Computed values

C2N2S2Se (Pnma) (ε_biax = +1.2% in the (001) plane) was studied in HISS, where its computed lowest direct bandgap equals 3.977 eV and its harmonic average of the effective mass of holes over crystal directions equals 2.088 m_0.

Within DD-RSH-CAM, Al2TeSe4 (C2/m) is found to have a computed lowest direct bandgap of 2.543 eV.

LiSr2AuO4 (P4/mmm) (+2% biaxial strain in the (001) plane, other dimensions held) was studied in HSE06, where its computed lowest direct bandgap equals 2.954 eV, its harmonic average of the effective mass of holes over crystal directions equals 1.390 m_0, its strain energy equals 9.175 meV atom⁻¹ and its mean in-plane stress (negative in compression) equals 5.351 GPa.

arsenic triselenide (C2/m) (under uniaxial strain of -1% in the [010] direction) was studied in HSE06+D3, where its computed lowest direct bandgap equals 1.172 eV, its strain energy equals 0.699 meV atom⁻¹ and its uniaxial stress (+ tensile, − compressive) equals -0.939 GPa. Experiment gives unstrained As2Se3 (phase not stated) a smallest direct gap of 2.0 eV (single crystal, 300 K, optical absorption).

Within GW (G0W0@r2SCAN), MgSbTe2Br (C2/m) (in the MgSbTe2I lattice) is found to have a computed lowest direct bandgap of 2.076 eV.

InGa4AlP6 (Pmm2) (under uniaxial strain of +2% in the [001] direction) was studied in B3PW91, where its computed lowest direct bandgap equals 2.729 eV.

Within r2SCANh, hafnium germanate (Cmmm) (ε_biax = -3.6% in the (100) plane, all other strains zero) is found to have a computed lowest direct bandgap of 3.458 eV and a median energy of optical transitions of 12.29 eV.

Within PBEsol, Pb5S2SeTe2 (R-3m) is found to have a computed lowest direct bandgap of 0.394 eV.

Within WC, RbMgBiCl6 (P312) is found to have a computed lowest direct bandgap of 4.055 eV.

Within HSE12, chlorotrifluoromethane (Cmc2_1) (at 2 GPa) is found to have a computed lowest direct bandgap of 9.312 eV.

Within v2-sregTM, PbSnSe2 (Amm2) is found to have a computed lowest direct bandgap of 0.755 eV.

Within revM06, BaSrTl4Se4 (P2/m) is found to have a computed lowest direct bandgap of 3.240 eV.

Within HSE06, LaNaSeSO8 (P3m1) (in the LaAgSeSO8 lattice) is found to have a computed lowest direct bandgap of 5.894 eV.

HfTiS2Se2 (Cm) was studied in HSE12s, where its computed lowest direct bandgap equals 0.814 eV.

Within HISS, CF3I (Cmce) (at 1 GPa) is found to have a computed lowest direct bandgap of 5.119 eV and a harmonic average of the effective mass of holes over crystal directions of 1.478 m_0.

LiAgAlGaS4 (I-4) was studied in HSE06, where its computed lowest direct bandgap equals 3.627 eV, its modulus of rigidity (Hill average) equals 23.81 GPa, its VRH Young's modulus equals 62.50 GPa, its elastic constant C11 equals 77.12 GPa, its elastic constant C12 equals 40.84 GPa and its elastic constant C13 equals 47.72 GPa.

Cd4Zn4Se7Te (P3m1) was studied in HSE06, where its computed lowest direct bandgap equals 0.763 eV.

ordered In0.4Al0.6N (C2/m) (ε_biax = -1% in the (001) plane) was studied in TM, where its computed lowest direct bandgap equals 2.608 eV.

Within HSE06, CuNbO3 (P2_1/c) (ε_biax = +2% in the (001) plane) is found to have a computed lowest direct bandgap of 2.046 eV and a median energy of optical transitions of 6.016 eV. As measured, unstrained CuNbO3 (C2/m) has a smallest direct gap of 2.09 eV (powder, diffuse reflectance).

Cs3MoO3Br3 (R3) was studied in HSE06, where its computed lowest direct bandgap equals 3.974 eV and its harmonic average of the effective mass of holes over crystal directions equals 1.623 m_0.

Within evGW0@r2SCAN, Ag2Al2S3Te (C2) (+1.6% uniaxial strain along [001], other dimensions held) is found to have a computed lowest direct bandgap of 2.909 eV.

ScGaO3 (R-3) (on the lattice of ScAlO3) was studied in HSE06, where its computed lowest direct bandgap equals 6.725 eV.

Within PBEsol0, cubic barium titanate ([001]–[110] shear strain: +4.5%) is found to have a computed lowest direct bandgap of 3.688 eV. Experiment gives unstrained BaTiO3 (Pm-3m) a band gap of 3.41 eV (thermal gap from high-temperature equilibrium conductivity (above 600 C), conductivity minimum vs PO2).

yttrium bromide (P6_3/m) was studied in r2SCAN (remark: doubtful: it relaxed to a cell whose proportions differ from the given one's by over 8%), where its computed lowest direct bandgap equals 3.654 eV.